indium(III) chloride (C2/m) by rev-vdW-DF2 => volume 26.5 Å³ per atom
ordered HgS0.4Se0.6 (Cm) by PET-MAD-S 1.6 (machine-learned potential) => volume 28.3 Å³ per atom
LaCo4B4 (P42/n) by r2SCAN+rVV10 => volume 10.4 Å³ per atom
Sr2Ti2As2OF2 (I4/mmm) by r2SCAN meta-GGA => volume 17.7 Å³ per atom
baddeleyite-type scandium oxyfluoride by GGA-PBEsol => volume 11.2 Å³ per atom; vs expt.: volume = 11.46 Å³/atom (diffraction)
ordered CsMg0.5Cd0.5Sb0.25As0.75 (Fmm2) by GGA-PBEsol => volume 31.6 Å³ per atom
Fe4CoPd2Ni (P4mm) by GGA-PBEsol => volume 12.1 Å³ per atom
Ba2CaB2Se5S (P1) by r2SCAN meta-GGA => volume 27.1 Å³ per atom